Within LDA, CuPt-ordered Ga0.5Al0.5As is found to have a bulk modulus B_0 of 74 GPa.

B4Co2Mo (Immm, #71) (under biaxial strain of +1.5% in the (010) plane) was studied in vdW-DF-cx, where its DOS near E_F (about ±0.2 eV) equals 0.278 states/eV per atom, its E(ε) − E(0) equals 6.945 meV per atom and its mean in-plane stress σ_∥ (positive = tensile) equals 8.805 GPa.

Within PBE, a 2D sheet of BiSbTe3 (remark: without LO-TO splitting) is found to have a highest-frequency Γ mode without LO–TO splitting of 162 1/cm.

Within SevenNet-l3i5 (machine-learned potential), stannous telluride (Cmcm, #63) (remark: doubtful: it includes the strain energy of another functional's geometry) is found to have a formation energy per atom of -0.25 eV/atom. In the lab, SnTe (Fm-3m) shows a formation enthalpy of -60.7 kJ/mol (298 K).

Within r2SCAN, tetragonal rutile vanadium(IV) oxide (under biaxial strain of +1% in the (001) plane) (remark: doubtful) is found to have a DOS near E_F (about ±0.2 eV) of 0.815 states/eV per atom, an E(ε) − E(0) of 2.320 meV per atom and a mean in-plane stress σ_∥ (positive = tensile) of 4.354 GPa.

Within SevenNet-0 (machine-learned potential), Ba2O6RuSn (P4/mmm, #123) (remark: without LO-TO splitting) is found to have a highest-frequency Γ mode without LO–TO splitting of 620 1/cm.

Ru4Rh2CoIrAl8 (Cmmm) was studied in SevenNet-l3i5 (machine-learned potential), where its formation energy per atom equals -0.85 eV/atom.

ordered Sn0.1Si0.4Ge0.5 (I-4, #82) (ε = +2% along [100], all other strain components zero) was studied in r2SCAN, where its directionally averaged hole effective mass (harmonic mean) equals 0.132 m_0, its E(ε) − E(0) equals 3.729 meV per atom and its uniaxial stress σ (positive in tension) equals 2.777 GPa.

Within PET-OMat-S+D3(BJ) (machine-learned potential), 4H-stannic sulfide is found to have a total energy with respect to the Fd-3m structure of -0.55 meV per atom.

BiCsO8Re2 (P-3m1, #164) was studied in r2SCAN, where its lattice parameter a equals 5.915 Å, its c lattice constant equals 8.680 Å, its density equals 5.318 g/cc, its nearest-neighbor distance averaged over all atoms equals 1.941 Å, its d_min(O–first shell) equals 1.743 Å and its largest O–ligand distance in the first coordination shell equals 1.786 Å.

Within mBJ, Zn2TiSnO6 (R3) (on the lattice of Cd2TiSnO6) (remark: doubtful) is found to have a directionally averaged hole effective mass (harmonic mean) of 1.473 m_0.

Within rev-vdW-DF2, AlB4N3Sb2 (Cm, #8) is found to have a formation energy per atom of 0.04 eV/atom.

ST12 carbon was studied in PBE, where its density equals 3.548 g/cc, its nearest-neighbor distance averaged over all atoms equals 1.571 Å, its lattice parameter a equals 3.799 Å, its c lattice constant equals 4.675 Å and its shortest C nearest-neighbor distance equals 1.571 Å. Experimentally, C (phase not stated) has a density of 3.52 g/cm³ (denser of two forms listed).

potassium hafnium fluoride (C2/c, #15) (under biaxial strain of -1% in the (001) plane) was studied in PBEsol (remark: doubtful), where its conduction-band effective mass equals 2.29 m_0.

Within PBEsol, w-aluminium nitride (under biaxial strain of +1.6% in the (10-10) plane) is found to have an E(ε) − E(0) of 6.414 meV per atom and a mean in-plane stress σ_∥ (positive = tensile) of 6.176 GPa.

Within MACE-MPA-0 (machine-learned potential), λ-ditantalum pentoxide (Pbam, #55) (P = 10 GPa) is found to have an atomic volume of 12.1 Å^3/atom. When Ta2O5 (Pmmm) at ambient pressure is measured, the volume is 12.73 Å³/atom (diffraction).

Within SevenNet-0 (machine-learned potential), ferroelectric orthorhombic hafnium(IV) oxide (under biaxial strain of +2% in the (001) plane) is found to have an atomic volume of 11.6 Å^3/atom. As measured, unstrained HfO2 (P21/c) has a volume of 11.53 Å³/atom (diffraction).

CdZnSSe (P3m1) was studied in PBEsol, where its density equals 5.093 g/cc, its nearest-neighbor distance averaged over all atoms equals 2.438 Å, its lattice parameter a equals 4.033 Å and its ⟨d_NN⟩ (Cd site, 4-fold coordination) equals 2.549 Å.

Ca2Fe2O7Pb (Cmc21, #36) was studied in PBE+U, where its formation energy per atom equals -2.14 eV/atom.

BaO6PbZr2 (I-42m, #121) was studied in PBE, where its directionally averaged hole effective mass (harmonic mean) equals 1.175 m_0.

Within PBE+D3, aurous bromide (I41/amd, #141) (P = 2 GPa) is found to have a directionally averaged hole effective mass (harmonic mean) of 0.450 m_0.

RhRu (C2, #5) was studied in r2SCAN, where its d_min(Ru–first shell) equals 2.645 Å and its largest Ru–ligand distance in the first coordination shell equals 2.713 Å.

CrNbSi (P-62m, #189) was studied in PBE (remark: doubtful: it includes the strain energy of another functional's geometry), where its formation energy per atom equals -0.50 eV/atom.

HfO6Si2 (C2, #5) (under biaxial strain of +0.8% in the (001) plane) was studied in PBE, where its largest Si–ligand distance in the first coordination shell equals 1.640 Å and its out-of-plane strain normal to (001) equals -0.400 %.